First-principles data

Calculations on Co2 Rh1 Ta1 in #123 with DFT-PBEsol yield a volume per atom of 12.5 Å3/atom.
With DFT-r2SCAN, we obtain for rock-salt ScS in Fm-3m (-1.5% biaxial strain in the (110) plane) a volume per atom of 17.4 Å3/atom. In experiments on unstrained ScS (Fm-3m), the volume is 17.23 Å³/atom (diffraction).
With DFT-r2SCAN, we obtain for Ge2ZrNbO6 in P4/mmm a volume per atom of 13.3 Å3/atom.
Calculations on CrBN2 in P-6m2 with rVV10 yield a volume per atom of 13.2 Å3/atom.